When AgAlS2 (P3m1) is measured, the volume is 18.14 Å³/atom (diffraction). PET-OMat-S (machine-learned potential) gives hexagonal silver aluminum sulfide (AgAlS2) (space group P63/mmc, no. 194) a volume of 20.1 Å³/atom.
PET-MAD-S 1.6 (machine-learned potential) predicts that rhombohedral C3InLuN6 (space group R3, no. 146) has a volume of 14.4 Å³/atom.
MS-B86bl gives tetragonal As2CrCu3 (space group P-4m2, no. 115) a volume of 14.1 Å³/atom.
HSE predicts that rhombohedral Ag2LaZn (space group R-3m, no. 166) has a volume of 23.0 Å³/atom.
HSE predicts that orthorhombic Hf2O8SiSn (space group Immm, no. 71) has a volume of 11.2 Å³/atom.
r²SCAN gives orthorhombic HKSn (space group Ama2, no. 40) a volume of 27.8 Å³/atom.
MACE-MPA-0 (machine-learned potential) gives hexagonal Cu3Ir2Pt (space group P-6m2, no. 187) (+2.25% biaxial strain in the (0001) plane) a volume of 13.9 Å³/atom.
r2SCAN+rVV10 predicts that HfZrCoNi (space group Amm2) (-1% biaxial strain in the (001) plane) has a volume of 15.7 Å³/atom.